Simulation summary

According to EAM (force field), cubic AlMoCo$_{4}$ (F$\bar{4}$3m, #216) has a B$_{0}$ of 143 GPa. At the r2SCAN+D3(BJ) level, GaAl2P3 (P3m1) shows a V/N of 20.2 Å3/atom. According to hybrid DFT (HSE06), BaCaTi2O6 (Amm2) has a calculated minimum vertical band gap of 4.072 eV. At the MS2 level, tetragonal Li$_{2}$Cd$_{5}$ (P4/mbm, #127) (remark: doubtful) shows a N(E) within ~0.4 eV of E$_{F}$ of 0.314 states/eV per atom. At the DFT-PBEsol level, trigonal CoZn$_{5}$O$_{6}$ (P3m1, #156) (+1% isotropic strain within the (0001) plane) shows a net magnetization of 0.25 μ_B/atom. According to PBEsol+U, tetragonal NaNdO$_{2}$ (I4$_{1}$/amd, #141) (remark: not the ground state; doubtful: the cell isn't fully relaxed) has a largest local spin magnetic moment μ$_{spin}$ of 2.911 μ_B. Experimentally, unstrained CoPd (alloy, Fm-3m) has an ordered moment of 2 μB (for Co, neutron diffuse scattering). According to DFT-PBE, CoPd (P-6m2) (on the lattice of CoAg) has a N(E) within ~0.2 eV of E$_{F}$ of 1.240 states/eV per atom, a mean Fermi velocity ⟨v$_{F}$⟩ of 3.057 10⁵ m/s, a spin polarization P close to the Fermi level of -73.73 % and a largest local spin magnetic moment μ$_{spin}$ of 1.999 μ_B. At the PET-MAD-S 1.6 (machine-learned potential) level, tetragonal Hg$_{2}$ZnN$_{2}$ (I4/mmm, #139) shows a lowest q = 0 optical phonon frequency ν$_{opt}$ (minus sign if imaginary) of 38.42 cm-1. At the PET-OMat-S (machine-learned potential) level, orthorhombic Hf2TiRuN4 (No. 47) shows a V/N of 10.8 Å3/atom. At the DFT-PBE level, hexagonal HoMn$_{3}$Sn$_{2}$ (P$\bar{6}$2m, #189) shows a ΔH$_{f}$ of -0.05 eV per atom. At the DFT (r2SCAN) level, rock salt tin monocarbide (remark: doubtful: it includes the strain energy of another functional's geometry) shows an energy relative to the Imm2 phase of 178.0 meV/atom. At the PBE+D3(BJ) level, tetragonal CuSbF$_{2}$Br$_{2}$ (P4mm, #99) (at the lattice parameters of CuSbF$_{2}$Cl$_{2}$) shows a N(E) within ~0.2 eV of E$_{F}$ of 0.093 states/eV per atom. According to PBE+U, CoInFeO4 (Imma) has a V/N of 12.1 Å3/atom. When Na (P63/mmc) is measured, the volume is 37.81 Å³/atom (5 K, diffraction). At the DFT (LDA) level, hexagonal Na (elemental sodium) (P6$_{3}$/mmc, #194) shows a V/N of 33.3 Å3/atom. At the MACE-MPA-0 (machine-learned potential) level, hexagonal Co$_{2}$AlNi (P$\bar{6}$m2, #187) shows a B$_{0}$ of 175 GPa. According to DFT-PBE, tetragonal MnFeCo$_{3}$Ni$_{3}$ (P4mm, #99) (at the lattice parameters of MnFePd$_{3}$Ni$_{3}$) has an average nearest-neighbor distance of 2.611 Å and a Co-site bond length averaged over the 12 nearest neighbours of 2.639 Å. In the lab, Co (close-packed cubic, Fm-3m) shows a saturation moment per atom of 1.7 μB. According to SCAN, fcc cobalt metal (ferromagnetically ordered) has a net magnetization of 1.82 μ_B/atom. According to DFT (r2SCAN), rock salt columbium carbide (Fm$\bar{3}$m, #225) (-4.5% equibiaxial strain in (111), other strain components zero) has a N(E) within ~0.2 eV of E$_{F}$ of 0.323 states/eV per atom, a mean Fermi velocity ⟨v$_{F}$⟩ of 8.951 10⁵ m/s, a strain energy of 118.4 meV/atom and a ⟨σ$_{∥}$⟩ (tension positive) of -40.66 GPa. According to SevenNet-l3i5 (machine-learned potential), rhombohedral Mn$_{2}$Ni$_{4}$MgSi (R$\bar{3}$m, #166) has a ΔH$_{f}$ of -0.29 eV per atom. According to rev-vdW-DF2, trigonal Ge$_{2}$SbGaS$_{5}$ (P3m1, #156) has a theoretical density of 4.422 g/cc, an average nearest-neighbor distance of 2.607 Å, an a-axis length of 3.767 Å, a c-axis length of 15.19 Å and a mean distance between the S site and its first-shell neighbors of 2.675 Å. Measurements on unstrained CdCr2Se4 (spinel, Fd-3m) find a = 10.745 Å and a density of 5.68 g/cm³. According to DFT-PBE, spinel cadmium selenochromite (Fd$\bar{3}$m, #227) (uniaxially strained by -1% along [111]) has an a-axis length of 10.85 Å, a theoretical density of 5.534 g/cc, an average nearest-neighbor distance of 2.566 Å, a minimum first-shell distance around Se of 2.552 Å, a longest Se–neighbour distance in the first coordination sphere of 2.645 Å and an average lateral strain of 0.292 %. Experimentally, unstrained KRu4O8 (I4/m) has a = 9.86, c = 3.135 Å (powder, X-ray diffraction). According to DFT-PBE, hollandite-type KRu$_{4}$O$_{8}$ (uniaxially strained by +0.5% along [001]) has an a-axis length of 9.923 Å, a c-axis length of 3.181 Å, a theoretical density of 6.059 g/cc, an average nearest-neighbor distance of 2.041 Å, a minimum first-shell distance around Ru of 1.934 Å and a longest Ru–neighbour distance in the first coordination sphere of 2.062 Å. Measurements on BaTiO3 (tetragonal, P4mm) at ambient pressure find a smallest direct gap of 3.13 eV (single crystal, 298 K, from k^2 extrapolation, optical absorption edge). According to B3LYP, rhombohedral barium metatitanate (R3m, #160) (at a pressure of 5 GPa) has a calculated minimum vertical band gap of 4.402 eV. At the DFT-PBEsol level, cubic MnPtNi$_{6}$ (Fm$\bar{3}$m, #225) (uniaxially strained by +0.75% along [001]) shows a V/N of 11.3 Å3/atom.